Calculated properties

Within PBE+D3(BJ), the (110) surface of CsCl-type CsI in Pm-3m (15.9 Å film) (remark: doubtful: it includes the strain energy of another functional's geometry) is found to have a specific surface energy of 0.20 J m⁻².
A (010)-oriented surface of Ge3 S1 Se1 Te1 in Cm (6.0 Å film) was studied in DFT-PBEsol (remark: doubtful: it includes the strain energy of another functional's geometry), where its specific surface energy equals 0.38 J m⁻².
A 2D form of ordered InSe$_{0.5}$S$_{0.5}$ in Pm (1 layer) was studied in SCAN, where its calculated E$_{gap}$ equals 2.06 eV.
Within DFT-PBE, Ni$_2$TlS$_2$ in I4/mmm is found to have a density of states within about 0.4 eV of the Fermi energy of 0.933 states/eV per atom.
Within DFT-PBE, SrCaScVO6 in I-4 (remark: doubtful) is found to have a CBM effective mass of 1.11 mₑ.
Within PET-OMat-S (machine-learned potential), a neutral iron antisite on the cobalt site ($\mathrm{Fe_{Co}}$) in FeCoPd in Imm2 (27-atom cell, from the pure elements) is found to have a formation enthalpy of -0.03 eV.
Within DFT-PBE, a sheet of FeS in P4/nmm (2 layers) (remark: doubtful) is found to have a density of states within about 0.2 eV of the Fermi energy of 0.525 states/eV per atom.
chromium thiophosphate in C2/m was studied in DFT-HSE06, where its calculated E$_{gap}$ equals 2.04 eV. When it is measured, the optical gap is 1.4 eV (optical absorption edge).
Antimony on the tin site ($\mathrm{Sb_{Sn}}$) in SnGe$_2$ in P$\bar{3}$m1 (1 in 8) was studied in DFT-PBE, where its lattice parameter a equals 4.290 angstrom, its unit cell dimension c equals 10.65 angstrom, its mean dopant-site bond length (CN = 4) equals 2.794 angstrom and its change in average atomic volume equals 0.766 %.
Within DFT-PBEsol, a neutral vacancy on the lead sublattice ($\mathrm{V_{Pb}}$) (site 1 of 2) in PbGeC$_2$ in P3m1 (32-atom cell, from the pure elements) is found to have a formation enthalpy of 4.47 eV.
A neutral Ta interstitial in TaMoS3Te in P3m1 (24-atom cell, from the pure elements) was studied in MACE-MPA-0 (machine-learned potential) (remark: doubtful: it includes the strain energy of another functional's geometry), where its formation enthalpy equals -0.20 eV.
Within DFT-r2SCAN, ordered Hf$_{0.5}$Zr$_{0.5}$Mo$_2$ in F$\bar{4}$3m is found to have a density of states within about 0.4 eV of the Fermi energy of 0.557 states/eV per atom.
Si substituting for N (6-fold site) in LaTaN2O in Fmmm (1 in 12) was studied in DFT-r2SCAN (remark: doubtful: it includes the strain energy of another functional's geometry), where its energy of substitution equals 6.38 eV.
Selenium on the sulfur site ($\mathrm{Se_{S}}$) (8-fold site) in RbCu$_4$S$_3$ in P4/mmm (1 in 12) was studied in DFT-PBEsol (remark: doubtful), where its density of states within about 0.4 eV of the Fermi energy equals 0.405 states/eV per atom.
Within DFT-PBE, a VSi$_3$C$_4$(11$\bar{2}$0) slab in P3m1 (4.7 Å film) is found to have a work function φ of 4.84 eV.
A 2D form of SnSSe in P6$_3$mc (2 layers) was studied in r²SCAN+D3(BJ), where its calculated direct band gap equals 1.372 eV.
A thin film exposing the (0001) face of indium (about 14 Å thick) was studied in DFT-r2SCAN, where its work function φ equals 3.97 eV.
Ge2SbAlTe5 in P3m1 was studied in rev-vdW-DF2, where its lattice parameter a equals 4.184 angstrom and its unit cell dimension c equals 16.89 angstrom.
Within DFT (LDA), a neutral vacancy on the nitrogen sublattice ($\mathrm{V_{N}}$) (site 3 of 3) in Ga$_5$AlN$_5$P in R3 (24-atom cell) (remark: doubtful) is found to have a total spin moment per cell of 0.000 μ_B and a largest local magnetic moment (spin contribution) of 0.000 μ_B.
ordered Cs$_{0.5}$Rb$_{0.5}$O in Imm2 was studied in DFT-r2SCAN, where its lattice parameter a equals 4.235 angstrom, its lattice parameter b equals 6.278 angstrom, its unit cell dimension c equals 7.307 angstrom, its calculated density equals 4.279 g/cm^3, its average nearest-neighbor distance equals 2.188 angstrom and its shortest interatomic distance d$_{min}$ equals 1.501 angstrom.
A 2D form of Bi$_2$Sb$_2$Se$_3$Te$_3$ in C2/m (1 layer) was studied in PBE+D3(BJ), where its average nearest-neighbor distance equals 2.900 angstrom, its vertical distance between the top and bottom atoms equals 7.277 angstrom, its lattice parameter a equals 4.187 angstrom and its lattice parameter b equals 7.257 angstrom.
CuPt-ordered InGaSb2 in R3m was studied in DFT-PBEsol (remark: doubtful), where its density of states within about 0.2 eV of the Fermi energy equals 0.022 states/eV per atom.
An aluminum substitutional ($\mathrm{Al_{Si}}$) in silicon (1.85% Al) was studied in DFT-PBE (remark: doubtful), where its total spin moment per cell equals 0.175 μ_B and its largest local magnetic moment (spin contribution) equals 0.006 μ_B.
Within DFT-PBEsol, zinc-blende mercuric selenide is found to have a volume per atom of 29.0 Å^3/atom. Experimentally, HgSe (F-43m) has a volume of 28.15 Å³/atom (diffraction).
Vanadium on the tantalum site in TaW$_2$Si$_6$ in C2/m (1 in 5) was studied in DFT-r2SCAN, where its density of states within about 0.4 eV of the Fermi energy equals 0.222 states/eV per atom.
A thin film exposing the (100) face of manganese phosphide (about 8 Å thick) was studied in DFT (LDA), where its density of states within about 0.2 eV of the Fermi energy equals 0.885 states/eV per atom, its spin polarization near the Fermi level equals -9.04 % and its largest local magnetic moment (spin contribution) equals 2.433 μ_B.
Within DFT-PBE, tetragonal TaMoGe2Si2 in I41md is found to have a calculated density of 8.803 g/cm^3, an average nearest-neighbor distance of 2.692 angstrom, a lattice parameter a of 4.681 angstrom, a unit cell dimension c of 16.47 angstrom, an average bond length from Ta to its 10 closest atoms of 2.717 angstrom and an average bond length from Mo to its 10 closest atoms of 2.716 angstrom.
Within DFT-r2SCAN, a neutral Sn vacancy in SnSi3 in Pmn21 (32-atom cell) is found to have a largest local magnetic moment (spin contribution) of 0.203 μ_B.
indium monosulfide in C2/m was studied in DFT (LDA), where its reciprocal of the direction-averaged inverse hole effective mass equals 0.290 mₑ.
Al$_6$P$_4$SbAs in Cm was studied in GFN1-xTB (tight binding), where its Voigt–Reuss–Hill shear modulus equals 33.28 GPa, its aggregate Young's modulus Y (VRH) equals 86.17 GPa and its Γ-point frequency of the computational cell's topmost phonon branch equals 417.8 1/cm.
The (110) surface of Be2MnCo in Fm-3m (5.6 Å film) was studied in optB88-vdW, where its work function φ equals 5.08 eV.
a strontium chloride(010) slab in Pnnm (6.6 Å film) was studied in DFT-PBE, where its conduction band minimum below the vacuum level equals 2.38 eV.